First-principles data

HfTiSi (P4/nmm) was studied in HSEsol, where its theoretical band gap equals 0.0 eV. Within hybrid DFT (HSE06), Rb2AgAuH6 (I4/mmm) is found to have a theoretical band gap of 2.4 eV. BaAgAlF6 (P312) was studied in HSEsol, where its theoretical band gap equals 4.9 eV. Within hybrid DFT (HSE06), SmSF (P4/nmm) (P = 4 GPa) (remark: doubtful) is found to have a theoretical band gap of 1.1 eV. Experimentally, SmSF (P4/nmm) at ambient pressure has a band gap of 2.53 eV (optical absorption edge). Within hybrid DFT (HSE06), Sc4BiSe3 (Pmmm) (uniaxially strained by +1.2% along [010]) is found to have a theoretical band gap of 0.0 eV. Within DFT (r2SCAN), CrNbF6 (P4/mmm) (FM) is found to have a theoretical band gap of 0.0 eV. SrMgPt4Sn2 (R-3m) (uniaxially strained by +1% along [0001]) was studied in DFT (r2SCAN), where its theoretical band gap equals 0.0 eV. MgIn7La4Pt2Li2 (P1) (-0.5% (001) biaxial strain) was studied in hybrid DFT (HSE06), where its theoretical band gap equals 0.0 eV. Within GW (G₀W₀@r²SCAN), BiAsSe3 (P21/m) is found to have a theoretical band gap of 0.9 eV. Cd5BeS3Se3 (P3m1) was studied in SCAN, where its theoretical band gap equals 1.2 eV. RaAs2O6 (P-31m) was studied in hybrid DFT (HSE06), where its theoretical band gap equals 5.2 eV. Within hybrid DFT (HSE06), Ag3AlGa2S6 (P31c) (+2.4% uniaxial deformation along [11-20], cell otherwise fixed) is found to have a theoretical band gap of 2.0 eV.